Computed values

[GGA-PBEsol] PbSn2ZnS4 [Cm]: calculated lowest direct bandgap = 0.874 eV
[EV93] AlLiO₄Zn₂ [I4̄2m]: calculated lowest direct bandgap = 2.993 eV
[MN12-SX] InGa2Al2As5 [Imm2]: calculated lowest direct bandgap = 1.366 eV
[GW (G₀W₀@r2SCAN)] CaMgO2 [P4/nmm]: calculated lowest direct bandgap = 5.278 eV
[DD-r2SCANH] KS₂Y [P6₃/mmc]: calculated lowest direct bandgap = 4.718 eV
[DD-r2SCANH] STeZn₂ [R3m], strained +3.6% in shear between [0001] and [11̄00]: calculated lowest direct bandgap = 1.551 eV
[HISS] In₂S₅Sn [P1], in the unit cell of In₂SnSe₅: calculated lowest direct bandgap = 2.978 eV
[r²SCAN] Mg2SSe [P3m1]: calculated lowest direct bandgap = 3.539 eV
[HSE] O₆Se₂Sn [P2₁/c], +1.2% (100) biaxial strain: calculated lowest direct bandgap = 5.212 eV, strain energy per atom = 0.538 meV per atom, ⟨σ_∥⟩ (tension positive) = 0.490 GPa
[TM] In₂LiSbTe₂ [I4̄m2], -0.75% (110) biaxial strain: calculated lowest direct bandgap = 0.666 eV
[vdW-DF] CdSSeZn [Cm], external pressure of 1.5 GPa: calculated lowest direct bandgap = 1.071 eV [observed: Cd0.5Zn0.5S0.5Se0.5 (wurtzite, P63mc): band gap 2.45 eV (film, 300 K, optical transmission)]
[LDA] AlSiP [P3m1]: calculated lowest direct bandgap = 1.881 eV